Computed values

Task: estimate the PET-OMat-S (machine-learned potential) result for a (11-20)-oriented surface of carborundum (SiC) in P63/mmc (t_film = 8.6 Å).
Answer: surface energy σ 2.5 J m-2
As measured, SiC (hexagonal, P63mc) has a mean surface energy of 3 J/m².

Task: estimate the HSE06@PBE result for the (010) surface of MgZn2SeTe2 in Imm2 (6.4 Å film).
Answer: ionization energy 5.7 eV

Q: What does r2SCAN give for a (11-20)-oriented alpha-zirconium surface in P63/mmc (t_film = 4.8 Å)?
A: The mean density of states in a window of roughly ±0.2 eV centred on EF is 1.555 states/eV per atom.

Task: estimate the rev-vdW-DF2 result for an isolated sheet of platinum(IV) sulfide (PtS2) in P-3m1 (layer count 3).
Answer: CBM depth below vacuum 4.9 eV

Task: estimate the BLYP result for Pb4SnS2Te3 in R-3m.
Answer: me* 0.17 m_e

Task: estimate the HSE06 result for a (100)-oriented surface of gallium sesquisulfide (Ga2S3) in Imm2 (t_film = 7.3 Å).
Answer: CBM depth below vacuum 3.7 eV

Q: What does HSE06 give for a (001) slab of lanthanum monobismuthide (LaBi) (thickness ~10 Å, Y replacing the outermost La atoms)?
A: The E_vac − EF is 4.1 eV.

Q: What does LDA+SOC give for an isolated sheet of germanium(II) sulfide (GeS)?
A: The ionization energy is 5.2 eV.

Task: estimate the PBE+D3(BJ) result for Cd2Al4Se7S in R3m.
Answer: hole effective mass mh* harmonically averaged over directions 0.568 m_e

Task: estimate the Tersoff (force field) result for the (11-20) surface of CSi3 in P3m1 (6.7 Å film).
Answer: surface energy σ 0.9 J m-2

Q: What does PBEsol give for a (10-10)-oriented PtVSi surface in P63/mmc (t_film = 14.6 Å)?
A: The E_vac − EF is 5.1 eV.

Q: What does SevenNet-l3i5 (machine-learned potential) give for TiGeSi2N4O2 in P1?
A: The Debye temperature derived from elastic moduli is 585.3 K.

Q: What does r²SCAN+SOC give for a neutral Si vacancy defect (Vac_Si) (site 2 of 3) in Si4GeSn3 in P2 (32-atom host supercell)?
A: The mean density of states in a window of roughly ±0.4 eV centred on EF is 0.182 states/eV per atom.

Task: estimate the LDA (VWN) result for a (110)-oriented B2 MgPd surface (t_film = 4.5 Å) (remark: doubtful: it includes the strain energy of another functional's geometry).
Answer: surface energy σ 1.3 J m-2

Task: estimate the LDA result for a (001)-oriented WMo2 surface in Cmcm (t_film = 11.1 Å).
Answer: mean density of states in a window of roughly ±0.2 eV centred on EF 0.749 states/eV per atom

Task: estimate the LDA result for a (010)-oriented CaHfPt2 surface in Amm2 (t_film = 6.8 Å).
Answer: surface energy σ 1.5 J m-2

Task: estimate the rev-vdW-DF2 result for As incorporated on the Te sublattice (As_Te) in PtMoSe3Te in P3m1 (1 out of 4).
Answer: mean density of states in a window of roughly ±0.4 eV centred on EF 0.499 states/eV per atom

Task: estimate the LDA result for Mn3ZnF8 in P2/m.
Answer: me* 0.48 m_e

Q: What does PBEsol give for S incorporated on the Se sublattice (S_Se) in a sheet of HfZr2Se6 (1 out of 24)?
A: The lattice constant a is 6.451 Å, the out-of-plane distance between the outermost atoms is 3.178 Å, the doped-site bond distance d_avg, averaged over the 3 nearest neighbours is 2.535 Å and the relative variation of the area per atom is -0.262 %.

Q: What does PBEsol give for tetragonal scheelite bismuth orthovanadate?
A: The average volume per atom is 13 A^3/atom.
In experiments on BiVO4 (Pbcn), the volume is 13.44 Å³/atom (diffraction).

Q: What does PBE give for a (010)-oriented WMo surface in Cmmm (t_film = 11.1 Å)?
A: The mean density of states in a window of roughly ±0.2 eV centred on EF is 0.735 states/eV per atom.

Q: What does PBEsol give for a neutral Ga vacancy defect (Vac_Ga) in a sheet of gallium monosulfide (GaS) (36-atom host supercell)?
A: The cell spin magnetic moment is 1 μ_B and the largest local magnetic moment (spin contribution) is 0.139 μ_B.

Q: What does PBE give for TiNbAlC in P-3m1 (remark: doubtful: it includes the strain energy of another functional's geometry)?
A: The heat of formation is -0.7 eV per atom.

Q: What does PBEsol give for a (10-10)-oriented wurtzite magnesium telluride surface (t_film = 4.0 Å)?
A: The ionization energy is 5.8 eV.

Task: estimate the PBE result for a neutral C vacancy defect (Vac_C) (site 2 of 3) in HfTi5C3N3 in Pm (24-atom supercell, referenced to the pure elements).
Answer: energy of formation 1.2 eV

Q: What does PBEsol give for a (100)-oriented surface of rutile (titania) (t_film = 9.2 Å)?
A: The ionization energy is 7.7 eV.
In experiments on TiO2 (P42/mnm), the ionisation energy is 7.36 eV (single crystal, (001) face, photoelectron spectroscopy).

Q: What does HSE06 give for Hf2TiZrS8 in P2/m?
A: The calculated bandgap is 1.1 eV.

Q: What does PW91 give for L10 FeNi?
A: The mean density of states in a window of roughly ±0.2 eV centred on EF is 0.619 states/eV per atom, the avg. Fermi velocity vF is 4.573 10⁵ m/s, the spin polarization near the Fermi level is -29.06 % and the largest local magnetic moment (spin contribution) is 2.555 μ_B.
Experimentally, FeNi (alloy, Fm-3m) has an ordered moment of 2.6 μB (for Fe, neutron diffuse scattering).

Task: estimate the optB88-vdW result for N incorporated on the O sublattice (N_O) (site 1 of 3) in MgZnGeO4 in C2/m (6.25% N doping).
Answer: cell spin magnetic moment 1 μ_B and largest local magnetic moment (spin contribution) 0.495 μ_B

Task: estimate the PBEsol result for a (11-20)-oriented TiSnSe surface in P3m1 (t_film = 5.0 Å).
Answer: surface energy σ 0.8 J m-2

Task: estimate the RPBE result for a (001)-oriented Ag2Al3 surface in C2/m (t_film = 15.0 Å).
Answer: mean density of states in a window of roughly ±0.2 eV centred on EF 0.401 states/eV per atom

Task: estimate the r2SCAN result for Ti2WSi5Ge in C2.
Answer: average volume per atom 14 A^3/atom